DFT results

compound, space group, system, functional, remark, result, lab value
Sc2Au, "Pnma, no. 62", (102) surface, PBEsol, -, work function 3.02 eV, -
RbMg(CO3)F, "P-62m, no. 189", (11-20) surface, r²SCAN, -, surface energy 0.55 J/m², -
NbFeSb half-Heusler, -, -, r²SCAN, -, magnetic moment 0.00 μB per atom, -
Zr2TiN, Immm, (001) surface, PBEsol, -, work function 3.33 eV, -
ThCu2, "P6/mmm, no. 191", -, r2SCAN+rVV10, -, density 10.51 g/cm³; energy above competing phases -29 meV/atom; cohesive energy 5.04 eV/atom; states at Fermi level 0.60 per eV per atom, -
Sr2Rh2Zn, "Immm, no. 71", -, r²SCAN, -, volume 22.4 Å³ per atom, -
CuGe2P3, "Cc, no. 9", -, HSE06, -, calculated band gap 0.65 eV, CuGe2P3 (phase not stated): band gap 0.9 eV (298 K)
In4SnSe4, "Pa-3, no. 205", hydrogen interstitial defect (H_i), "r2SCAN, against HSE06's band edges", -, formation energy of interstitial H⁺ at the valence-band top 0.24 eV, -
InRh2S4, "Fd-3m, no. 227", -, r²SCAN, -, volume 19.6 Å³ per atom, -
GaNbO3, "R-3, no. 148", -, HSE06, -, calculated least direct gap 2.14 eV, -
CuTeSe, "P2_13, no. 198", -, r2SCAN+rVV10, -, density 6.96 g/cm³; energy above competing phases 50 meV/atom; cohesive energy 3.17 eV/atom; states at Fermi level 0.66 per eV per atom, -
Mn13Ge2, "P-1, no. 2", -, PBEsol, the magnetic order is undecided, largest atomic moment 1.06 μB; magnetisation 0.03 T; size of the spin polarisation at Fermi level 5 %, -
TiGe, "Fm-3m, no. 225", spin-restricted, r²SCAN, -, calculated band gap 0.00 eV, -
Fe6AlSn, "P4/mmm, no. 123", (201) surface, r²SCAN, -, work function 4.25 eV, -
Ba2MgP2, Cmc21, (001) surface, r2SCAN+rVV10, may be polar, surface energy 0.83 J/m², -
Ho2Cu2Zn, "P4/mbm, no. 127", -, r²SCAN, -, volume 19.4 Å³ per atom, -
V5Se4, "C2/m, no. 12", -, r²SCAN, -, volume 18.4 Å³ per atom, -
CdGaSbTe, Pmn21, "(010) surface, against: TiO2", "HSE06, as a correction to r2SCAN+rVV10", -, ionisation energy by HSE06 4.90 eV; electron affinity by HSE06 3.66 eV, -
Sc3O4Br, Cmcm, -, evGW0 from r2SCAN, -, least direct gap by evGW0 7.29 eV, -
HfTaC, "Pnma, no. 62", -, "r2SCAN, harmonic", -, "lowest optical phonon at Γ (negative if imaginary) by r2SCAN 46 cm⁻¹; highest phonon at Γ without the LO shift by r2SCAN 667 cm⁻¹; lowest phonon among the waves that double the cell (negative if imaginary) by r2SCAN 38 cm⁻¹; most imaginary phonon (negative, or 0 if there is none) by r2SCAN 0 cm⁻¹; top of the phonon spectrum by r2SCAN 667 cm⁻¹; mean phonon frequency by r2SCAN 297 cm⁻¹", -
Pd3Sn2Sb, Cmcm, (010) surface, RPBE, -, adsorption energy of H by RPBE 0.07 eV, -
CsErZnTe3, "Cmcm, no. 63", -, r²SCAN, 4f moments left out, magnetic moment 0.00 μB per atom, -
HfMn2Al5, "I4/mmm, no. 139", -, r²SCAN, -, bulk modulus 104 GPa, -
Bi3SbO7, P-1, start: r²SCAN, GW (G0W0 from r2SCAN), -, calculated band gap 3.99 eV, "band gap 2.71 eV (powder, UV-vis diffuse reflectance)"